{"formula": "Rh4Fe", "sg": "R-3m", "case": "at 8 GPa", "xc": "r2SCAN meta-GGA", "magnetization M [Bohr magnetons per atom]": 0.7}
{"formula": "hexagonal PtLa₂P₂", "sg": "P6₃/mmc, No. 194", "xc": "MS0", "average DOS within approximately ±0.2 eV of the Fermi level [states/eV per atom]": 0.228}
{"formula": "CdI2-type zirconium diselenide", "case": "external pressure of 0.5 GPa", "xc": "rVV10", "calculated direct band gap [eV]": 0.923, "expt.": "ZrSe2 (P-3m1) at ambient pressure: smallest direct gap = 1.61 eV"}
{"formula": "cubic GaPt₂Mn", "sg": "Fm3̄m, No. 225", "xc": "MACE-MPA-0 (machine-learned potential)", "E_form [eV per atom]": -0.5}